DFT results

Pu-Ga compound PuGa$_{4}$ (#74)
functional: r2SCAN
highest magnetic moment on any atom: 5.00 Bohr magnetons
magnetization: 0.00 T
unsigned degree of spin polarisation at E$_{F}$: 0.00 %
ferromagnetic stabilization energy relative to the lowest competing magnetic order: -61 meV per magnetic atom

1T-vanadium ditelluride
functional: vdW-DF-cx
highest magnetic moment on any atom: 0.97 Bohr magnetons
magnetization: 0.00 T
unsigned degree of spin polarisation at E$_{F}$: 0.00 %
ferromagnetic stabilization energy relative to the lowest competing magnetic order: -17 meV per magnetic atom

niobium vanadium selenide (Nb$_{4}$VSe$_{8}$) (#194)
functional: r2SCAN
remark: the magnetic order is undecided
highest magnetic moment on any atom: 1.92 Bohr magnetons
magnetization: 0.00 T
unsigned degree of spin polarisation at E$_{F}$: 0.00 %
ferromagnetic stabilization energy relative to the lowest competing magnetic order: -3 meV per magnetic atom

Ti$_{16}$Fe$_{12}$HgCa$_{3}$O$_{48}$ (#146)
functional: r²SCAN+U
remark: the magnetic order is undecided
highest magnetic moment on any atom: 3.43 Bohr magnetons
magnetization: 0.67 T
ferromagnetic stabilization energy relative to the lowest competing magnetic order: 0.0 meV per magnetic atom

indium vanadium oxide (In$_{2}$V$_{2}$O$_{7}$) (#227)
functional: r²SCAN+U+rVV10
highest magnetic moment on any atom: 0.82 Bohr magnetons
magnetization: 0.20 T
ferromagnetic stabilization energy relative to the lowest competing magnetic order: 3 meV per magnetic atom

Mn-Fe compound Mn$_{3}$Fe$_{5}$ (#65)
functional: r2SCAN
highest magnetic moment on any atom: 3.41 Bohr magnetons
magnetization: 1.87 T
unsigned degree of spin polarisation at E$_{F}$: 55 %
ferromagnetic stabilization energy relative to the lowest competing magnetic order: -79 meV per magnetic atom

Fe$_{3}$Te$_{4}$O$_{12}$ (#14)
functional: r²SCAN+U
highest magnetic moment on any atom: 3.95 Bohr magnetons
magnetization: 0.00 T
ferromagnetic stabilization energy relative to the lowest competing magnetic order: -48 meV per magnetic atom

palladium(II,IV) fluoride (PdF$_{3}$) (#150)
functional: r2SCAN
highest magnetic moment on any atom: 1.24 Bohr magnetons
magnetization: 0.07 T
unsigned degree of spin polarisation at E$_{F}$: 100 %
ferromagnetic stabilization energy relative to the lowest competing magnetic order: 78 meV per magnetic atom
experiment: PdF3 (LiSbF6 type, R-3): saturation moment per atom 0.225 μB (4.2 K, magnetization vs 1/H); PdF3 (R-3): ordered moment 1.75 μB (powder, for Pd, neutron diffraction)

lead iron selenide (Pb$_{31}$FeSe$_{32}$) (#221)
functional: r²SCAN+rVV10
highest magnetic moment on any atom: 3.52 Bohr magnetons
magnetization: 0.00 T
ferromagnetic stabilization energy relative to the lowest competing magnetic order: -2 meV per magnetic atom

hafnium tin technetium oxide (Hf$_{12}$Sn$_{3}$TcO$_{32}$) (#5)
functional: r2SCAN
remark: the magnetic order is undecided
highest magnetic moment on any atom: 1.77 Bohr magnetons
magnetization: 0.06 T
ferromagnetic stabilization energy relative to the lowest competing magnetic order: 0.0 meV per magnetic atom

Ni4N (Pm-3m)
functional: r2SCAN
remark: the magnetic order is undecided
highest magnetic moment on any atom: 1.00 Bohr magnetons
magnetization: 0.19 T
unsigned degree of spin polarisation at E$_{F}$: 42 %
ferromagnetic stabilization energy relative to the lowest competing magnetic order: -21 meV per magnetic atom

lanthanum zirconium germanide (La$_{2}$Zr$_{3}$Ge$_{4}$) (#14)
functional: r2SCAN
highest magnetic moment on any atom: 0.23 Bohr magnetons
magnetization: 0.05 T
unsigned degree of spin polarisation at E$_{F}$: 14 %